Relaxed structures from a DFT study of Pt on Dy's site in Dy2O3 (Ia-3)

They can include metastable forms and reference structures, such as a clean host or a free molecule. Learned potentials proposed many of the starting structures, and made any amorphous part.

A periodic cell (Dy31O48Pt, atomic moments summing to 1 μB), relaxed in r2SCAN with forces of up to 0.18 eV/Å left:
80
Lattice="0 0 -10.5989 0 10.5989 0 10.5989 0 0" pbc="T T T"
Dy 5.273 0.029 -10.545
O 3.983 1.551 -9.805
O 6.8 3.949 -9.576
O 1.474 6.699 -9.555
O 9.138 9.23 -9.567
O 9.558 1.505 -9.245
O 1.036 3.811 -9.237
O 6.329 6.846 -9.229
O 6.703 1.03 -9.09
O 3.916 4.313 -9.114
O 9.233 6.366 -9.098
O 4.039 9.09 -9.058
O 1.364 9.686 -9.14
Dy 5.264 2.624 -8.326
Dy 10.596 7.947 -8.28
Dy 2.301 5.297 -7.965
Dy 7.615 5.29 -7.957
Dy 8.317 10.591 -7.957
Pt 2.703 10.069 -7.769
Dy 0.047 2.603 -7.635
Dy 5.316 7.935 -7.583
O 9.265 4.214 -6.851
O 1.473 0.801 -6.829
O 3.915 6.368 -6.793
O 6.693 9.543 -6.807
O 6.39 3.836 -6.693
O 1.023 6.756 -6.678
O 9.548 9.07 -6.668
O 4.417 1.661 -6.561
O 9.17 1.352 -6.353
O 1.514 3.854 -6.372
O 6.79 6.667 -6.346
O 3.829 9.29 -6.283
Dy 5.353 0.078 -5.343
Dy 2.716 2.266 -5.328
Dy 7.96 2.98 -5.333
Dy 0.004 5.26 -5.318
Dy 5.296 5.269 -5.319
Dy 2.618 7.595 -5.307
Dy 7.945 8.277 -5.293
Dy 0.018 10.535 -5.285
O 3.797 3.911 -4.263
O 9.112 6.647 -4.272
O 6.834 1.38 -4.248
O 1.509 9.201 -4.222
O 1.053 1.473 -3.964
O 9.544 3.794 -3.954
O 4.25 6.8 -3.947
O 6.347 9.114 -3.937
O 3.953 1.026 -3.786
O 6.672 4.247 -3.821
O 1.374 6.333 -3.839
O 9.232 9.524 -3.792
Dy 5.308 2.648 -2.982
Dy 10.597 7.923 -2.992
Dy 2.999 5.303 -2.671
Dy 8.282 5.292 -2.664
Dy 2.326 0.004 -2.649
Dy 7.6 10.588 -2.643
Dy 0.008 2.66 -2.346
Dy 5.302 7.963 -2.32
O 9.225 1.059 -1.515
O 1.355 4.285 -1.536
O 6.672 6.353 -1.509
O 3.926 9.539 -1.451
O 6.346 1.474 -1.366
O 4.27 3.852 -1.405
O 9.55 6.787 -1.38
O 1.03 9.1 -1.365
O 1.483 1.393 -1.085
O 9.101 3.924 -1.064
O 3.793 6.691 -1.054
O 6.799 9.217 -1.045
Dy 10.575 0.05 -0.056
Dy 7.934 2.315 -0.003
Dy 2.669 3.014 -0.03
Dy 5.295 5.312 -0.006
Dy 10.586 5.29 -0.009
Dy 7.955 7.619 -0.013
Dy 2.625 8.278 -0.034

A periodic cell (Dy63O96Pt, charge +1), relaxed in r2SCAN:
160
Lattice="-10.5989 -10.5989 0 -10.5989 0 -10.5989 0 -10.5989 -10.5989" pbc="T T T"
Dy -21.139 -21.146 -21.173
O -12.005 -11.96 -20.145
O -14.837 -14.4 -19.827
O -17.279 -16.95 -19.711
Dy -13.589 -15.901 -18.553
Dy -12.877 -10.599 -18.548
Dy -15.891 -13.248 -18.207
Dy -10.55 -7.95 -18.225
O -9.038 -9.614 -17.497
O -16.938 -19.893 -17.398
O -17.269 -14.85 -17.398
O -14.506 -11.644 -17.399
O -14.907 -17.437 -17.276
O -11.625 -12.107 -17.273
O -19.679 -17.291 -16.953
O -12.005 -9.237 -16.95
O -14.398 -14.54 -16.944
Dy -13.266 -18.224 -15.903
Dy -21.183 -15.903 -15.901
Dy -15.904 -15.895 -15.898
Dy -10.621 -15.919 -15.894
Dy -18.546 -13.586 -15.901
Dy -13.242 -12.91 -15.902
Dy -10.541 -10.651 -15.922
Dy -7.922 -8.325 -15.925
O -14.431 -19.856 -14.873
O -17.394 -17.289 -14.868
O -14.385 -9.227 -14.861
O -12.102 -14.529 -14.846
O -9.1 -11.994 -14.82
O -9.53 -9.099 -14.581
O -11.67 -17.409 -14.529
O -16.942 -14.403 -14.525
O -14.84 -12.093 -14.523
O -11.634 -6.796 -14.535
O -14.537 -16.957 -14.405
O -19.818 -14.854 -14.401
O -9.246 -14.868 -14.396
O -11.949 -11.628 -14.426
O -6.667 -9.561 -14.435
Dy -15.899 -18.556 -13.589
Dy -10.608 -13.251 -13.579
Dy -13.579 -10.592 -13.257
Dy -18.197 -15.898 -13.249
Dy -12.927 -15.898 -13.248
Dy -8.284 -10.606 -13.246
Dy -2.98 -10.605 -13.24
Dy -12.894 -5.299 -13.248
Dy -10.608 -18.545 -12.918
Dy -5.294 -13.258 -12.893
Dy -15.899 -13.241 -12.908
Dy -10.587 -7.949 -12.923
O -11.949 -20.169 -12.07
O -9.246 -16.928 -12.101
O -14.538 -14.84 -12.092
O -17.266 -11.636 -12.063
O -6.662 -11.638 -12.098
O -11.966 -9.547 -12.102
O -9.219 -6.344 -12.095
O -11.67 -14.388 -11.968
O -9.554 -12.09 -11.966
O -14.853 -9.082 -11.976
O -4.241 -9.104 -11.974
O -6.344 -6.795 -11.972
O -11.634 -3.802 -11.962
O -20.128 -12.099 -11.916
O -12.102 -17.267 -11.651
O -9.098 -9.224 -11.662
O -17.393 -14.508 -11.629
O -6.794 -14.528 -11.643
O -3.786 -11.97 -11.636
O -14.431 -11.94 -11.624
O -12.076 -6.67 -11.646
Dy -7.993 -18.177 -10.607
Dy -10.621 -15.877 -10.603
Dy -13.266 -13.572 -10.594
Dy -18.52 -12.873 -10.573
Dy -7.948 -12.901 -10.596
Dy -10.598 -10.593 -10.597
Dy -5.29 -10.6 -10.592
Dy -15.903 -10.546 -10.615
Dy -13.236 -8.28 -10.604
Dy -2.643 -8.287 -10.596
Dy -7.947 -7.611 -10.596
Dy -10.584 -5.294 -10.596
Dy -5.305 -5.302 -10.599
Dy -13.221 -2.979 -10.586
O -9.113 -14.515 -9.56
O -12.103 -11.958 -9.556
O -6.786 -9.228 -9.556
O -14.41 -6.676 -9.553
O -3.799 -6.657 -9.553
O -17.611 -9.262 -9.501
O -9.08 -3.906 -9.543
O -9.574 -17.362 -9.235
O -14.907 -14.359 -9.222
O -6.338 -12.096 -9.226
O -11.658 -9.104 -9.222
O -1.026 -9.091 -9.224
O -9.554 -6.797 -9.224
O -11.995 -14.831 -9.105
O -16.937 -11.903 -9.099
O -9.226 -11.637 -9.103
O -3.907 -9.553 -9.098
O -14.551 -9.536 -9.117
O -6.67 -6.347 -9.098
O -11.951 -4.244 -9.08
O -9.038 -0.985 -9.001
Dy -10.603 -13.238 -8.294
Dy -15.915 -7.951 -8.311
Dy -5.292 -7.949 -8.29
Dy -10.55 -2.648 -8.272
Dy -8.292 -15.881 -7.957
Pt -18.125 -10.599 -7.949
Dy -12.929 -10.599 -7.949
Dy -7.601 -10.599 -7.949
Dy -8.292 -5.317 -7.941
Dy -2.99 -5.296 -7.944
Dy -10.603 -7.96 -7.604
Dy -5.316 -2.648 -7.588
O -14.551 -11.662 -6.781
O -9.226 -9.561 -6.795
O -11.995 -6.366 -6.794
O -1.352 -6.354 -6.818
O -6.68 -4.247 -6.786
O -9.554 -14.401 -6.674
O -11.658 -12.093 -6.676
O -6.338 -9.101 -6.672
O -4.239 -6.797 -6.67
O -9.574 -3.836 -6.663
O -7.014 -1.336 -6.398
O -6.785 -11.97 -6.343
O -12.103 -9.239 -6.342
O -9.113 -6.683 -6.338
O -3.811 -3.923 -6.346
Dy -13.237 -12.917 -5.294
Dy -10.598 -10.605 -5.301
Dy -5.29 -10.597 -5.306
Dy -7.948 -8.296 -5.301
Dy -2.622 -7.62 -5.311
Dy -5.295 -5.303 -5.296
Dy -7.992 -3.021 -5.292
Dy -5.304 -0.052 -5.284
O -6.794 -6.67 -4.255
O -1.477 -3.929 -4.253
O -9.098 -11.973 -4.237
O -9.554 -9.107 -3.933
O -6.35 -3.793 -3.929
O -4.255 -1.516 -3.922
O -11.966 -11.65 -3.795
O -6.662 -9.559 -3.8
O -3.91 -6.343 -3.813
Dy -10.587 -13.248 -2.975
Dy -5.294 -7.939 -3.005
Dy -8.284 -10.592 -2.652
Dy -7.611 -5.299 -2.65
O -3.91 -4.255 -1.487
O -6.35 -6.805 -1.37
O -9.1 -9.204 -1.078
Dy -5.295 -5.295 -0.003

A periodic cell (Dy63O96Pt, charge +3, atomic moments summing to 1.8 μB), relaxed in r2SCAN:
160
Lattice="-10.5989 -10.5989 0 -10.5989 0 -10.5989 0 -10.5989 -10.5989" pbc="T T T"
O -11.995 -11.967 -20.139
O -14.84 -14.412 -19.824
O -17.285 -17.015 -19.711
Dy -13.584 -15.897 -18.547
Dy -12.884 -10.598 -18.548
Dy -15.895 -13.248 -18.212
Dy -10.59 -7.914 -18.239
O -9.012 -9.634 -17.546
O -16.966 -19.932 -17.411
O -17.266 -14.864 -17.403
O -14.505 -11.651 -17.401
O -14.908 -17.453 -17.262
O -11.627 -12.105 -17.267
O -19.693 -17.314 -16.965
O -11.995 -9.23 -16.957
O -14.397 -14.548 -16.941
Dy -13.246 -18.222 -15.897
Dy -21.186 -15.9 -15.894
Dy -15.903 -15.888 -15.89
Dy -18.548 -13.587 -15.905
Dy -13.249 -12.922 -15.906
Dy -10.588 -10.649 -15.896
Dy -7.919 -8.296 -15.895
O -14.42 -19.859 -14.872
O -17.394 -17.289 -14.863
O -9.071 -11.981 -14.852
O -14.38 -9.225 -14.865
O -12.093 -14.531 -14.845
O -9.524 -9.094 -14.598
O -11.66 -17.415 -14.522
O -16.943 -14.406 -14.527
O -14.826 -12.094 -14.521
O -11.641 -6.797 -14.538
O -14.532 -16.962 -14.402
O -19.822 -14.857 -14.405
O -9.232 -14.864 -14.403
O -11.933 -11.627 -14.426
O -6.655 -9.554 -14.443
Dy -15.892 -18.542 -13.571
Dy -10.605 -13.257 -13.574
Dy -13.569 -10.581 -13.276
Dy -18.21 -15.898 -13.249
Dy -12.922 -15.898 -13.249
Dy -8.273 -10.597 -13.235
Dy -2.97 -10.616 -13.222
Dy -12.898 -5.298 -13.249
Dy -10.605 -18.539 -12.924
Dy -15.892 -13.253 -12.927
Dy -5.294 -13.257 -12.886
Dy -10.589 -7.943 -12.926
O -11.934 -20.169 -12.071
O -9.232 -16.932 -12.095
O -14.532 -14.835 -12.097
O -17.254 -11.643 -12.054
O -6.657 -11.634 -12.099
O -11.968 -9.542 -12.107
O -9.224 -6.34 -12.093
O -11.66 -14.382 -11.976
O -9.548 -12.084 -11.983
O -14.859 -9.095 -11.975
O -4.227 -9.103 -11.976
O -6.344 -6.791 -11.97
O -11.64 -3.801 -11.959
O -20.123 -12.103 -11.9
O -12.093 -17.266 -11.653
O -9.098 -9.221 -11.667
O -17.394 -14.507 -11.634
O -6.789 -14.533 -11.639
O -3.781 -11.973 -11.633
O -14.42 -11.937 -11.625
O -12.079 -6.669 -11.643
Dy -15.835 -10.597 -10.658
Dy -10.587 -21.147 -10.6
Dy -8.023 -18.142 -10.631
Dy -10.626 -15.863 -10.602
Dy -13.246 -13.574 -10.601
Dy -18.518 -12.901 -10.602
Dy -7.948 -12.9 -10.596
Dy -10.598 -10.592 -10.601
Dy -5.29 -10.596 -10.585
Dy -13.229 -8.276 -10.608
Dy -2.65 -8.275 -10.592
Dy -7.95 -7.61 -10.594
Dy -15.889 -5.296 -10.601
Dy -10.587 -5.296 -10.603
Dy -5.303 -5.31 -10.608
Dy -13.23 -2.986 -10.589
O -9.107 -14.517 -9.558
O -12.107 -11.956 -9.558
O -6.786 -9.224 -9.555
O -3.798 -6.649 -9.558
O -14.414 -6.685 -9.533
O -9.094 -3.884 -9.533
O -17.79 -9.336 -9.362
O -9.584 -17.351 -9.245
O -14.907 -14.343 -9.236
O -6.339 -12.095 -9.229
O -11.67 -9.107 -9.222
O -1.028 -9.092 -9.23
O -9.552 -6.787 -9.221
O -11.996 -14.828 -9.115
O -16.966 -11.864 -9.086
O -9.229 -11.637 -9.11
O -14.583 -9.54 -9.118
O -3.906 -9.546 -9.096
O -6.666 -6.333 -9.094
O -11.956 -4.249 -9.069
O -9.012 -0.966 -8.953
Dy -10.602 -13.235 -8.291
Dy -15.875 -7.926 -8.274
Dy -5.296 -7.949 -8.286
Dy -10.59 -2.684 -8.257
Dy -8.293 -15.882 -7.954
Dy -2.986 -5.3 -7.952
Pt -18.181 -10.599 -7.95
Dy -12.928 -10.598 -7.95
Dy -7.606 -10.598 -7.949
Dy -8.293 -5.315 -7.946
Dy -10.602 -7.963 -7.608
Dy -5.276 -2.673 -7.624
O -14.583 -11.658 -6.78
O -9.23 -9.56 -6.79
O -11.995 -6.37 -6.785
O -1.358 -6.349 -6.831
O -6.685 -4.182 -6.787
O -9.552 -14.41 -6.678
O -11.67 -12.09 -6.677
O -6.339 -9.102 -6.67
O -4.242 -6.786 -6.674
O -9.583 -3.847 -6.654
O -7.191 -1.262 -6.537
O -3.815 -3.914 -6.366
O -6.786 -11.974 -6.344
O -12.107 -9.241 -6.341
O -9.107 -6.681 -6.341
Dy -13.229 -12.921 -5.291
Dy -10.598 -10.605 -5.298
Dy -5.29 -10.601 -5.313
Dy -7.948 -8.297 -5.303
Dy -2.632 -7.612 -5.309
Dy -10.626 -5.335 -5.298
Dy -5.29 -5.303 -5.298
Dy -8.023 -3.056 -5.268
Dy -15.835 -10.6 -5.241
O -6.789 -6.665 -4.26
O -1.48 -3.929 -4.256
O -9.098 -11.977 -4.232
O -9.548 -9.113 -3.916
O -6.354 -3.786 -3.932
O -4.26 -1.504 -3.924
O -11.968 -11.655 -3.791
O -6.657 -9.563 -3.8
O -3.916 -6.334 -3.821
Dy -10.589 -13.254 -2.974
Dy -5.294 -7.94 -3.012
Dy -8.273 -10.6 -2.664
Dy -7.591 -5.299 -2.65
O -3.917 -4.264 -1.48
O -6.354 -6.813 -1.368
O -9.072 -9.217 -1.047

A periodic cell (Dy63O96Pt, charge -1), relaxed in r2SCAN:
160
Lattice="-10.5989 -10.5989 0 -10.5989 0 -10.5989 0 -10.5989 -10.5989" pbc="T T T"
O -12.098 -11.955 -20.159
O -14.841 -14.385 -19.828
O -17.27 -16.89 -19.712
Dy -13.576 -15.887 -18.554
Dy -12.906 -10.603 -18.548
Dy -15.895 -13.252 -18.199
Dy -10.533 -8.041 -18.221
O -17.279 -14.853 -17.397
O -14.53 -11.635 -17.389
O -9.129 -9.838 -17.394
O -14.791 -17.33 -17.29
O -11.677 -12.122 -17.269
O -16.714 -19.454 -17.094
O -19.684 -17.362 -16.963
O -14.413 -14.515 -16.941
O -12.04 -9.255 -16.947
Dy -13.249 -18.185 -15.912
Dy -15.91 -15.927 -15.921
Dy -18.539 -13.604 -15.899
Dy -13.261 -12.915 -15.887
Dy -10.563 -10.673 -15.891
Dy -15.893 -10.602 -15.889
Dy -7.875 -8.365 -15.932
Dy -10.577 -5.35 -15.911
O -14.345 -19.787 -14.804
O -17.412 -17.281 -14.84
O -12.1 -14.531 -14.843
O -9.106 -12.003 -14.797
O -14.384 -9.241 -14.848
O -11.652 -17.378 -14.531
O -16.941 -14.405 -14.521
O -14.868 -12.098 -14.512
O -9.552 -9.137 -14.536
O -11.636 -6.814 -14.534
O -14.538 -16.925 -14.404
O -19.818 -14.875 -14.415
O -9.224 -14.85 -14.415
O -11.978 -11.679 -14.377
O -6.642 -9.566 -14.365
Dy -15.895 -18.541 -13.582
Dy -10.598 -13.268 -13.567
Dy -18.199 -15.906 -13.251
Dy -12.896 -5.308 -13.255
Dy -12.92 -15.894 -13.243
Dy -13.593 -10.62 -13.224
Dy -8.272 -10.608 -13.245
Dy -2.985 -10.589 -13.247
Dy -10.596 -18.516 -12.923
Dy -15.907 -13.246 -12.887
Dy -5.286 -13.232 -12.924
Dy -10.587 -7.969 -12.916
O -11.994 -20.094 -12.123
O -9.235 -16.904 -12.115
O -14.539 -14.856 -12.076
O -6.661 -11.646 -12.078
O -11.961 -9.566 -12.089
O -9.224 -6.349 -12.094
O -11.651 -14.407 -11.954
O -20.182 -12.08 -12.002
O -9.544 -12.106 -11.951
O -17.28 -11.651 -12.044
O -14.849 -9.138 -11.954
O -4.267 -9.096 -11.952
O -6.335 -6.781 -11.952
O -11.632 -3.81 -11.982
O -6.783 -14.509 -11.652
O -12.087 -6.681 -11.652
O -12.103 -17.258 -11.641
O -17.409 -14.517 -11.633
O -14.404 -11.993 -11.629
O -3.797 -11.962 -11.634
O -9.089 -9.228 -11.641
Dy -10.638 -21.153 -10.657
Dy -7.923 -18.198 -10.619
Dy -10.601 -15.908 -10.586
Dy -13.249 -13.591 -10.584
Dy -18.6 -12.896 -10.619
Dy -7.936 -12.911 -10.591
Dy -10.581 -10.604 -10.596
Dy -5.295 -10.599 -10.591
Dy -13.247 -8.301 -10.592
Dy -2.665 -8.268 -10.596
Dy -7.947 -7.601 -10.594
Dy -15.883 -5.296 -10.605
Dy -10.603 -5.299 -10.594
Dy -5.313 -5.275 -10.572
Dy -13.234 -2.985 -10.6
Dy -15.931 -10.577 -10.52
O -17.201 -9.054 -9.784
O -9.099 -14.533 -9.551
O -12.07 -11.98 -9.552
O -14.377 -6.66 -9.572
O -9.117 -3.906 -9.556
O -6.794 -9.222 -9.546
O -3.812 -6.649 -9.543
O -9.562 -17.412 -9.226
O -14.863 -14.369 -9.198
O -6.339 -12.092 -9.216
O -11.618 -9.101 -9.229
O -1.067 -9.089 -9.236
O -9.546 -6.784 -9.223
O -9.284 -0.882 -9.229
O -11.969 -14.854 -9.083
O -17.158 -12.196 -9.056
O -9.214 -11.647 -9.088
O -14.485 -9.576 -9.084
O -3.929 -9.543 -9.089
O -6.673 -6.34 -9.089
O -11.944 -4.221 -9.1
Dy -10.583 -13.258 -8.284
Dy -15.922 -7.976 -8.308
Dy -5.3 -7.943 -8.284
Dy -10.56 -2.595 -8.28
Dy -8.291 -15.925 -7.955
Dy -12.873 -10.603 -7.948
Dy -7.597 -10.6 -7.941
Dy -8.296 -5.282 -7.943
Dy -2.976 -5.306 -7.932
Pt -7.956 -0.739 -7.725
Dy -10.584 -7.947 -7.603
Dy -5.298 -2.642 -7.54
O -14.474 -11.657 -6.801
O -9.213 -9.556 -6.791
O -1.337 -6.402 -6.827
O -11.942 -6.34 -6.811
O -6.672 -4.255 -6.777
O -9.551 -14.436 -6.666
O -11.611 -12.102 -6.659
O -6.332 -9.103 -6.664
O -4.237 -6.807 -6.664
O -9.581 -3.834 -6.679
O -6.792 -11.973 -6.336
O -12.08 -9.222 -6.34
O -9.086 -6.674 -6.342
O -3.789 -3.941 -6.323
O -6.682 -1.328 -6.163
Dy -13.23 -12.908 -5.29
Dy -10.586 -10.593 -5.291
Dy -15.83 -10.509 -5.345
Dy -7.937 -8.288 -5.296
Dy -2.624 -7.638 -5.308
Dy -10.598 -5.296 -5.302
Dy -5.294 -5.308 -5.286
Dy -7.97 -2.963 -5.324
O -9.086 -11.973 -4.256
O -6.78 -6.679 -4.252
O -1.474 -3.954 -4.275
O -9.544 -9.095 -3.933
O -6.338 -3.795 -3.938
O -4.217 -1.481 -3.927
O -11.953 -11.648 -3.796
O -6.661 -9.556 -3.793
O -3.91 -6.364 -3.805
Dy -10.589 -13.264 -3.011
Dy -5.284 -7.959 -2.972
Dy -7.596 -5.28 -2.66
Dy -8.286 -10.589 -2.642
O -3.911 -4.243 -1.515
O -6.326 -6.753 -1.404
O -9.122 -9.199 -1.085

A periodic cell (Dy63O96Pt, charge -3), relaxed in r2SCAN:
160
Lattice="-10.5989 -10.5989 0 -10.5989 0 -10.5989 0 -10.5989 -10.5989" pbc="T T T"
Dy -21.183 -21.188 -21.188
O -12.098 -11.97 -20.163
O -14.849 -14.389 -19.826
O -17.269 -16.892 -19.699
Dy -13.586 -15.902 -18.553
Dy -12.904 -10.602 -18.548
Dy -15.894 -13.249 -18.199
Dy -10.591 -7.939 -18.21
O -17.275 -14.834 -17.39
O -14.541 -11.636 -17.4
O -14.814 -17.333 -17.291
O -11.689 -12.121 -17.294
O -9.298 -9.37 -17.323
O -16.74 -19.473 -17.102
O -12.113 -9.249 -16.951
O -19.675 -17.197 -16.934
O -14.408 -14.512 -16.949
Dy -10.458 -10.661 -16.027
Dy -7.934 -8.309 -15.966
Dy -15.891 -21.128 -15.948
Dy -13.279 -18.204 -15.911
Dy -21.186 -15.888 -15.894
Dy -15.909 -15.915 -15.914
Dy -18.54 -13.582 -15.889
Dy -13.245 -12.903 -15.899
Dy -15.894 -10.597 -15.891
O -14.409 -9.226 -14.879
O -14.37 -19.805 -14.808
O -17.401 -17.245 -14.829
O -12.119 -14.547 -14.842
O -9.107 -12.026 -14.792
O -11.694 -17.425 -14.506
O -16.93 -14.382 -14.525
O -14.861 -12.089 -14.541
O -9.543 -9.156 -14.506
O -11.625 -6.796 -14.526
O -14.544 -16.932 -14.407
O -9.261 -14.885 -14.394
O -19.817 -14.834 -14.39
O -11.952 -11.661 -14.434
O -6.665 -9.559 -14.375
Dy -15.921 -18.546 -13.595
Dy -10.615 -13.251 -13.588
Dy -13.547 -10.598 -13.28
Dy -8.285 -10.615 -13.272
Dy -12.894 -5.299 -13.253
Dy -18.193 -15.882 -13.239
Dy -12.934 -15.9 -13.236
Dy -2.997 -10.598 -13.244
Dy -10.608 -18.545 -12.897
Dy -15.897 -13.224 -12.883
Dy -5.301 -13.244 -12.93
Dy -10.568 -7.968 -12.927
O -11.984 -20.14 -12.092
O -9.248 -16.921 -12.116
O -14.541 -14.863 -12.07
O -6.666 -11.652 -12.085
O -17.262 -11.616 -12.134
O -11.933 -9.558 -12.102
O -9.21 -6.356 -12.102
O -11.671 -14.404 -11.956
O -20.141 -12.08 -11.971
O -9.56 -12.115 -11.952
O -14.766 -9.075 -12.018
O -4.272 -9.105 -11.959
O -6.337 -6.794 -11.956
O -11.639 -3.8 -11.975
O -14.313 -11.976 -11.724
O -12.078 -6.671 -11.661
O -12.107 -17.266 -11.631
O -17.402 -14.519 -11.643
O -6.796 -14.518 -11.641
O -3.807 -11.972 -11.629
O -9.083 -9.241 -11.634
Dy -7.926 -18.202 -10.602
Dy -10.6 -15.895 -10.595
Dy -13.277 -13.588 -10.577
Dy -7.943 -12.905 -10.6
Dy -15.869 -10.577 -10.592
Dy -10.592 -10.602 -10.604
Dy -5.302 -10.606 -10.601
Dy -13.229 -8.283 -10.604
Dy -2.661 -8.292 -10.592
Dy -7.946 -7.609 -10.6
Dy -15.892 -5.301 -10.6
Dy -10.586 -5.288 -10.604
Dy -5.317 -5.273 -10.569
Dy -13.231 -2.991 -10.589
Dy -18.468 -12.855 -10.495
O -17.184 -9.062 -9.817
O -9.109 -14.508 -9.56
O -6.799 -9.233 -9.55
O -14.384 -6.656 -9.58
O -9.087 -3.945 -9.584
O -16.55 -12.34 -9.528
O -12.087 -11.977 -9.549
O -3.816 -6.689 -9.545
O -9.551 -17.367 -9.229
O -14.806 -14.48 -9.185
O -6.345 -12.096 -9.219
O -11.614 -9.11 -9.23
O -1.067 -9.093 -9.232
O -9.56 -6.807 -9.231
O -9.281 -0.999 -9.153
O -11.955 -14.858 -9.083
O -9.221 -11.64 -9.098
O -3.94 -9.563 -9.1
O -14.463 -9.545 -9.107
O -6.682 -6.362 -9.1
O -11.958 -4.266 -9.119
Dy -10.598 -13.246 -8.288
Dy -15.934 -8.005 -8.318
Dy -5.301 -7.949 -8.288
Dy -10.537 -2.639 -8.257
Dy -8.289 -15.883 -7.957
Dy -12.901 -10.603 -7.953
Dy -7.605 -10.602 -7.946
Dy -8.311 -5.301 -7.942
Dy -2.997 -5.299 -7.932
Dy -10.596 -7.96 -7.604
Dy -5.37 -2.605 -7.626
Pt -8.036 -1.178 -7.568
O -14.507 -11.639 -6.812
O -9.227 -9.575 -6.792
O -11.969 -6.37 -6.802
O -1.367 -6.326 -6.76
O -6.679 -4.34 -6.783
O -9.551 -14.372 -6.664
O -11.634 -12.097 -6.661
O -6.35 -9.106 -6.674
O -4.248 -6.811 -6.667
O -9.661 -3.957 -6.673
O -6.799 -11.966 -6.341
O -12.098 -9.231 -6.341
O -9.108 -6.716 -6.336
O -3.806 -3.929 -6.325
O -6.653 -1.466 -6.073
Dy -8.021 -3.027 -5.351
Dy -13.269 -12.903 -5.303
Dy -10.603 -10.599 -5.289
Dy -7.943 -8.3 -5.29
Dy -2.629 -7.621 -5.308
Dy -10.618 -5.351 -5.276
Dy -5.301 -5.287 -5.296
O -9.095 -11.958 -4.253
O -6.797 -6.68 -4.258
O -1.493 -3.915 -4.247
O -9.563 -9.09 -3.93
O -6.347 -3.826 -3.916
O -4.221 -1.488 -3.912
O -11.96 -11.634 -3.791
O -6.67 -9.551 -3.802
O -3.911 -6.357 -3.794
Dy -10.586 -13.235 -2.976
Dy -5.288 -7.952 -2.986
Dy -7.605 -5.293 -2.659
Dy -8.291 -10.593 -2.622
O -3.92 -4.245 -1.508
O -6.334 -6.756 -1.401
O -9.123 -9.202 -1.059
